We ran r2SCAN meta-GGA on half-Heusler TaFeSb and found that its volume is 17.2 Å³/atom.

We ran r2SCAN meta-GGA on As1 B2 O6 Rb1 (I4̄2d) and found that its volume is 11.9 Å³/atom.

When Se1 Te3 Y1 (P4/nmm) is calculated with vdW-DF3-opt2, the volume is 29.0 Å³/atom.

When Al9 Sb7 Te3 (Imm2) is calculated with r2SCAN+rVV10, the volume is 31.1 Å³/atom.

We ran r2SCAN+D4 on HgSb2S4 (C2/m) and found that its volume is 25.2 Å³/atom.

When Br2 C3 Li6 (I4/mmm) is calculated with HSE06 hybrid DFT, the volume is 15.2 Å³/atom.

When Al1 Br6 Sc1 (C2) is calculated with r2SCAN+rVV10, the volume is 28.6 Å³/atom.

We ran HSE06 hybrid DFT on Bi1 Dy1 O4 (I4₁/a) and found that its volume is 13.1 Å³/atom.

When C2 Li1 Si1 (I4₁/a) is calculated with r2SCAN meta-GGA, the volume is 16.7 Å³/atom.

When Be3CoS4 (I-42m) is calculated with r2SCAN meta-GGA, the volume is 15.4 Å³/atom.

When perovskite mercury titanate (R3̄c) is calculated with r2SCAN+rVV10, the volume is 11.3 Å³/atom.

When Li1 O3 Pa1 (R3̄c) is calculated with r2SCAN meta-GGA, the volume is 13.2 Å³/atom.

When Cr1 Ni2 O6 V1 (R3) is calculated with r2SCAN+U, the volume is 9.7 Å³/atom.

When Ag3 As12 Ge3 K1 Si3 Sn4 (C2) is calculated with r2SCAN+rVV10, the volume is 24.4 Å³/atom.

We ran r2SCAN meta-GGA on ordered Na₀.₂Li₀.₈F (Cmc2₁) and found that its volume is 10.8 Å³/atom.

We ran HSE06+D3 on ordered BeTe₀.₅Se₀.₅ (I4̄2d) and found that its volume is 18.7 Å³/atom.

As measured, Ca3Al2O6 (Pm-3m) has a volume of 13.43 Å³/atom (diffraction). We ran r2SCAN+rVV10 on C3A (I4/mmm) and found that its volume is 11.4 Å³/atom.

When Ag5 Cr1 Ga5 Mn4 Te15 (Cm) is calculated with r2SCAN meta-GGA, the volume is 30.9 Å³/atom.

When Ta2W3Sn2 (I4/mmm) is calculated with r2SCAN meta-GGA, the volume is 19.5 Å³/atom.

When As1 Ga3 Ge2 Se3 (P2₁) is calculated with r2SCANh, the volume is 24.2 Å³/atom.

We ran r2SCAN+rVV10 on magnesium tin nitride (P4̄m2) and found that its volume is 13.8 Å³/atom.

When Ca1 Co2 Ni1 O6 (R3̄) is calculated with r2SCAN+rVV10, the volume is 11.0 Å³/atom.

We ran r2SCAN+U on Au2 Co1 Fe1 O4 (R3̄m) and found that its volume is 11.7 Å³/atom.

We ran r2SCAN+D3 on Ba3 C1 (P6₃/mcm) and found that its volume is 46.8 Å³/atom.

When BaTiTa3Nb4O14 (Pmc21) is calculated with r2SCAN meta-GGA, the volume is 12.3 Å³/atom.

When CdI2-type nickel(IV) oxide is calculated with r2SCAN+U+rVV10, the volume is 9.6 Å³/atom.

We ran r2SCAN meta-GGA on Mg6 Na3 O24 P6 Sc1 (R3̄c) and found that its volume is 10.2 Å³/atom.

We ran r2SCAN meta-GGA on Fe1 Ir1 Sb5 Te1 (C2/m) and found that its volume is 24.5 Å³/atom.

When Ba3 O1 (P6₃/mcm) is calculated with r2SCAN+rVV10, the volume is 42.6 Å³/atom.

We ran r2SCAN+rVV10 on Bi3 In1 (P3̄m1) and found that its volume is 34.1 Å³/atom.

When Ge7 O16 Ti1 (Fmmm) is calculated with r2SCAN meta-GGA, the volume is 9.4 Å³/atom.

Experimentally, Be2SiO4 (R-3) has a volume of 8.82 Å³/atom (diffraction). When beryllium orthosilicate (I4̄2d) is calculated with HSEsol, the volume is 8.0 Å³/atom.